Within HSE06@PBE, a sheet of 2H-tungsten(IV) telluride (number of layers: 2) is found to have a calculated band gap of 1.4 eV. In the lab, WTe2 (Pmn21) shows a band gap of 0.07 eV (nanostructure, 1 layer, micro-focus laser ARPES at 30-40 K).
Within AM05, a sheet of HfTiSe4 is found to have a calculated band gap of 0.0 eV.
The (11-20) surface of Li2TaNbO6 (R-3) (7.7 Å film) was studied in HSE06@PBE, where its calculated band gap equals 4.7 eV.
HfSSe (P3m1) was studied in HSE06@PBE, where its calculated band gap equals 1.3 eV.
Within PBE, FePtNi (P3m1) is found to have a calculated band gap of 0.0 eV.
A sheet of orthorhombic plumbous oxide (number of layers: 2) was studied in HSE06+D3(BJ), where its calculated band gap equals 3.4 eV. Measurements on bulk PbO (orthorhombic, Pbcm) find a band gap of 2.7 eV (indirect).
Within SCAN, marcasite-type FeSe2 (Pnnm) is found to have a calculated band gap of 1.0 eV. In experiments on it, the band gap is 0.9 eV.
a ThBi2(100) slab (P4/nmm, no. 129) (d_slab = 11.3 Å) was studied in r²SCAN, where its calculated band gap equals 0.0 eV.
Within PW91, a Li2LuBiS4(010) slab (C2/m, no. 12) (d_slab = 9.6 Å) is found to have a calculated band gap of 1.1 eV.
Within PBE0@PBE, a sheet of Sn3TeSSe4 is found to have a calculated band gap of 1.4 eV.
Within optB86b-vdW, cubic palladium diselenide is found to have a calculated band gap of 0.0 eV. Measurements on PdSe2 (distorted pyrite-type orthorhombic, Pbca) find a band gap of 0.4 eV.
Within LAK, a R-diniobium pentoxide(110) slab (d_slab = 3.7 Å) is found to have a calculated band gap of 3.0 eV. Experimentally, bulk Nb2O5 (phase not stated) has a band gap of 3.4 eV (approximate).
Within HSE06@PBE, a (010) slab of scotlandite (lead sulphite) (d_slab = 10.6 Å) is found to have a calculated band gap of 4.2 eV.
ε-indium(II) selenide was studied in HSEsol, where its calculated band gap equals 1.0 eV. When it is measured, the band gap is 1.31 eV (4 K, near-band-edge photoluminescence peak).
The (110) surface of ZrCoBi (F-43m) (4.4 Å film) was studied in HSE03, where its calculated band gap equals 0.6 eV.
A (110) slab of SiO2 (silicon(IV) oxide) (I-4, no. 82) (d_slab = 6.3 Å) was studied in HSE06@PBE, where its calculated band gap equals 5.3 eV. In the lab, bulk SiO2 (amorphous, fused silica) shows a band gap of 8.9 eV.
cubic barium zirconium oxide was studied in LDA, where its calculated band gap equals 3.1 eV. Measurements on it find a band gap of 4.74 eV (cubic perovskite, UV-visible transmittance).
A sheet of Ga6Te3Se2S was studied in HSE06@PBE, where its calculated band gap equals 1.8 eV.
Within LDA, a (001) slab of In (indium metal) (I-43d, no. 220) (d_slab = 7.3 Å) is found to have a calculated band gap of 0.0 eV. When bulk In (I4/mmm) is measured, the band gap is 0 eV (a metal, no gap).
Within PBE0@PBE, a (11-20) film of KO3Br (approximately 12 Å thick) is found to have a calculated band gap of 6.3 eV.
Within HSE06@PBE, a NaGaTe2(101) slab (I4/mcm, no. 140) (d_slab = 15.5 Å) is found to have a calculated band gap of 1.2 eV.
Within HSE06, BiSbTe3 (R3m, no. 160) is found to have a calculated band gap of 0.3 eV.
Within HSE06@PBE, Ga3As2Sb (Imm2, no. 44) is found to have a calculated band gap of 0.8 eV.
Within PBEsol, a β-sodium tetrathiophosphate(001) slab (d_slab = 13.8 Å) is found to have a calculated band gap of 2.3 eV. Experimentally, bulk Na3PS4 (P-421c) has a band gap of 4.05 eV (powder, UV-vis diffuse reflectance).